formula, symmetry, case, experiment, theory, remark, result
Ca2CoAs2O8, C2/m, -, -, PBE+U, -, E_f -2.29 eV/atom
ordered Ge₀.₁₂₅Si₀.₈₇₅, "P4̄m2, no. 115", -3% equibiaxial strain in (001), -, LDA, without LO-TO splitting, maximum zone-center phonon frequency (no LO-TO splitting) 534 cm^-1
NaAuSe, P4/nmm, -, -, r2SCAN+rVV10, without LO-TO splitting, maximum zone-center phonon frequency (no LO-TO splitting) 180 cm^-1
PbSnSTe, "R3m, no. 160", at 1 GPa, -, PBE, -, mean atomic volume 29.3 A^3/atom
BaSrHfSnO₆, "F4̄3m, no. 216", -, -, PBE, -, mean atomic volume 14.4 A^3/atom
Ag₂Cu₂Al, "Immm, no. 71", "(100)-plane biaxial strain: +2.4%, cell clamped out of plane", -, PBE, -, DOS within ~0.2 eV of EF 0.286 states/eV per atom; strain energy per atom 11.19 meV atom⁻¹; avg. in-plane stress (+ = tension) 4.840 GPa
alpha-HgI2, P42/nmc, +2.4% biaxial strain in the (001) plane, unstrained HgI2 (P42/nmc): volume = 39.46 Å³/atom (diffraction), PET-OMAD-S+D3(BJ) (machine-learned potential), -, mean atomic volume 36.8 A^3/atom
ordered In₀.₈Al₀.₂P, "R3m, no. 160", -2.4% equibiaxial strain in (101̄0), -, PBE, -, harmonic mean of the directional hole effective masses 0.174 m₀; strain energy per atom 11.74 meV atom⁻¹; avg. in-plane stress (+ = tension) -3.141 GPa